Crystal	Space group	Case	Method	Valence band maximum below the vacuum level [eV]	measured
rhombohedral LaIr3Si7(11-23) surface	R-3c, no. 167	terminated by Si over Si and 2 Si, from the bulk band edges	HSE	4.4	-
orthorhombic C2H6N4O4PRb(110) surface	Fdd2, no. 43	terminated by H over O (out of O2H2), N, C (out of CH), H, H (out of CH), H, ON, OH2 (out of O2H2), 2 N and O, from the bulk band edges	HSE	7.6	-
monoclinic K(H2SO4)(HSO4)	P21/c, no. 14	(011) slab, terminated by H over 2 O and H, from the bulk band edges	HSE	8.3	-
indium(III) antimonide(110) surface	-	terminated by InSb over InSb, from the bulk band edges	r2SCAN+rVV10	4.7	ionisation energy = 4.77 eV (single crystal, (110) face, 300 K, p-type, 5e14 cm-3, photoelectric emission)
triclinic CsPO2S(100) surface	P-1, no. 2	terminated by O over CsS, from the bulk band edges	HSE	6.6	-
tetragonal EuBi2O4Br(114) surface	P4/mmm, no. 123	terminated by BiO2 over EuBr, from the bulk band edges	HSE	6.0	-
hexagonal Ba4Ta2O9(10-10) surface	P63/m, no. 176	terminated by 2 Ba (out of Ba2Ta2) over 2 O, O, O, 2 Ta (out of Ba2Ta2) and 2 O, from the bulk band edges	HSE	4.8	-
monoclinic K4Na2Si6O15(10-1) surface	C2/c, no. 15	terminated by Na over O, from the bulk band edges	HSE	5.1	-
Ca2TiO4	Fddd	(111) surface, ending in Ca over O, from the bulk band edges	HSE	5.3	-
tetragonal Hg2SnSe4(110) surface	I-4, no. 82	terminated by a half layer of Se over Se and HgSn, from the bulk band edges	HSE	6.3	-
tetragonal zinc orthostannate(110) surface	P4122, no. 91	terminated by a half layer of Zn over ZnO, from the bulk band edges	r²SCAN	6.4	Zn2SnO4 (Fd-3m): ionisation energy = 7.94 eV
stannite-type CFTSe(001) surface	-	terminated by a half layer of Cu over 2 Se, from the bulk band edges	r²SCAN	4.9	-
vacancy-ordered double perovskite potassium hexabromostannate(110) surface	Fm-3m, no. 225	terminated by a half layer of Br over K2SnBr2, from the bulk band edges	HSE	7.5	-
hexagonal Ba2CrNbO6(10-12) surface	P63/mmc, no. 194	terminated by a half layer of O over Nb, from the bulk band edges	HSE	6.1	-
cubic zinc chromite(311) surface	Fd-3m, no. 227	terminated by a half layer of Cr over 3 O, from the bulk band edges	HSE	6.8	-
zircon-type ZrSiO4(110) surface	-	terminated by 2 O over ZrSi, from the bulk band edges	r²SCAN	8.4	-
CaIrO3-type magnesium metagermanate(021) surface	-	terminated by a half layer of Ge over O, from the bulk band edges	HSE	8.2	-
anatase titania(001) surface	I41/amd, no. 141	terminated by O over Ti, from the bulk band edges	r²SCAN	7.2	ionisation energy = 7.99 eV ((001) face, photoelectron spectroscopy)
tetragonal silver zinc tin sulfide(110) surface	I-42m, no. 121	terminated by a half layer of Ag2S2 over ZnSnS2, from the bulk band edges	r²SCAN	6.2	-
Rb3Ta(O2)4	I-42m	(110) surface, ending in half a plane of Rb over O, from the bulk band edges	r²SCAN	4.0	-
triclinic UTe4Br5(010) surface	P-1, no. 2	terminated by Br over Br and Te, from the bulk band edges	r2SCAN+rVV10	6.0	-
T-lanthanum cuprate(001) surface	I4/mmm, no. 139	terminated by O over La, from the bulk band edges	r²SCAN	4.2	-
monoclinic Sr2SiTe2S2(001) surface	P21/m, no. 11	terminated by Sr over Te and 2 S, from the bulk band edges	r2SCAN+rVV10	3.6	-
monoclinic Bi2O2(SO4)	C2/c, no. 15	(110) slab, terminated by Bi over Bi and 5 O, from the bulk band edges	HSE	6.1	-